Calculated properties

With rVV10, Reuss's bound, as under hydrostatic pressure, we obtain for szomolnokite (FeSO4·H2O) a bulk modulus K of 50 GPa. Experimentally, it has a bulk modulus of 45 GPa (high-pressure diffraction).
With revPBE+D3, we obtain for rock salt lead telluride (Fm-3m) a bulk modulus K of 44 GPa. In experiments on PbTe (Fm-3m), the bulk modulus is 41.3 GPa (cubic, from single-crystal elastic constants).
Calculations on tetragonal CsPb2Br5 (I4/mcm) with SCAN yield a bulk modulus K of 16 GPa. As measured, it has a bulk modulus of 11.5 GPa (tetragonal layered, high-pressure diffraction).
Calculations on coulsonite (FeV2O4) with HSEsol yield a bulk modulus K of 186 GPa.
With revPBE+D3, we obtain for rock salt strontium telluride (Fm-3m) a bulk modulus K of 36 GPa. Measurements on it find a bulk modulus of 39.5 GPa (powder).
Calculations on cubic perovskite potassium zinc fluoride with PET-OMAD, Reuss's bound at 300 K, on a structure that the potential relaxed and DFT didn't yield a bulk modulus K of 73 GPa. Experimentally, it has a bulk modulus of 79.97 GPa (perovskite, 295 K, adiabatic, ultrasonic pulse).
With PET-OMAD, Reuss's bound at 300 K, on a structure that the potential relaxed and DFT didn't, we obtain for inverse spinel magnesium indium sulfide (Imma) a bulk modulus K of 78 GPa.
Calculations on iron oxychloride (Pmmn) with PBE+D3, under hydrostatic pressure (remark: D3 may have made this false) yield a bulk modulus K of 23 GPa. As measured, it has a bulk modulus of 45 GPa (FeOCl type, 6 K, XRD equation of state).
Calculations on dwornikite (NiSO4·H2O) with vdW-DF3-opt2, Reuss's bound, as under hydrostatic pressure yield a bulk modulus K of 67 GPa. As measured, it has a bulk modulus of 63.4 GPa (single crystal, single-crystal XRD in a diamond-anvil cell to 2.3 GPa).
With PET-OMat, Reuss's bound at 300 K, on a structure that the potential relaxed and DFT didn't, we obtain for rock salt strontium oxide (Fm-3m) a bulk modulus K of 79 GPa. In the lab, it shows a bulk modulus of 91.2 GPa.
Calculations on boron carbide (Cm) with vdW-DF2 yield a bulk modulus K of 226 GPa. In the lab, B4C (R-3m) shows a bulk modulus of 255 GPa.
Calculations on calcite-type zinc carbonate with revTPSS, Reuss's bound, as under hydrostatic pressure yield a bulk modulus K of 121 GPa. When it is measured, the bulk modulus is 124 GPa (compression equation of state).
With r²SCANh, Reuss's bound, as under hydrostatic pressure, we obtain for BiMn2O5 (Pbam) a bulk modulus K of 141 GPa. When it is measured, the bulk modulus is 138 GPa (synchrotron powder XRD in diamond anvil cell).
With HSE06+D3, we obtain for lanthanum calcium oxyborate (Cm) a bulk modulus K of 107 GPa.
With r²SCAN+rVV10, we obtain for zinc blende aluminum phosphide a bulk modulus K of 92 GPa. When it is measured, the bulk modulus is 95 GPa.
Calculations on body-centered cubic potassium with rVV10 yield a bulk modulus K of 4 GPa. As measured, K (Im-3m) has a bulk modulus of 3.2 GPa (bcc, 298 K).
With rVV10, we obtain for cobalt triphosphide skutterudite a bulk modulus K of 136 GPa. Measurements on it find a bulk modulus of 152 GPa (skutterudite).
With LDA, we obtain for titanium(III) oxychloride (Pmmn) a bulk modulus K of 46 GPa. Measurements on it find a bulk modulus of 31 GPa (orthorhombic layered oxyhalide, ambient-pressure phase, 300 K, synchrotron x-ray powder diffraction).
With PBE, we obtain for Mn3Sn (P6_3/mmc) a bulk modulus K of 110 GPa. In experiments on it, the bulk modulus is 64.5 GPa (hexagonal kagome, antiferromagnetic, single crystal, 300 K, resonant ultrasound spectroscopy).
Calculations on rutile manganese(II) fluoride with revPBE yield a bulk modulus K of 74 GPa. When MnF2 (P42/mnm) is measured, the bulk modulus is 88.3 GPa (ultrasonics).
With BLYP, Reuss's bound, as under hydrostatic pressure, we obtain for CeVO4 (I41/amd) a bulk modulus K of 84 GPa. Experiment gives it a bulk modulus of 125 GPa (zircon, powder, 300 K, high-pressure synchrotron XRD).
With MS2, Reuss's bound, as under hydrostatic pressure, we obtain for alpha-BiB3O6 (C2) a bulk modulus K of 26 GPa. Experiment gives it a bulk modulus of 38 GPa (high-pressure powder XRD).
With r2SCAN, we obtain for Ni3Sn4 (C2/m) a bulk modulus K of 112 GPa.
Calculations on thenardite-type cadmium orthosilicate with PBE yield a bulk modulus K of 109 GPa. As measured, it has a bulk modulus of 119.5 GPa (thenardite structure, high-pressure structure refinement).